DFT results

PbAl2SiO6 (C2/c) by HSE → calculated lowest direct bandgap 5.31 eV, calculated energy gap including spin-orbit interaction 4.78 eV, calculated smallest same-k valence-to-conduction gap with SOC 4.84 eV
TiTcPtGa (F-43m, No. 216) by HSE → calculated lowest direct bandgap 0.39 eV, calculated energy gap including spin-orbit interaction 0.39 eV, calculated smallest same-k valence-to-conduction gap with SOC 0.39 eV
BiNiO3 (R3, No. 146) by HSE → calculated lowest direct bandgap 1.93 eV, calculated energy gap including spin-orbit interaction 1.60 eV [experiment: BiNiO3 (triclinic distorted perovskite, P-1): band gap 1.1 eV (powder, soft X-ray emission and absorption)]
CaMnMo2O8 (I-4m2, No. 119) by r2SCAN+U → calculated lowest direct bandgap 3.61 eV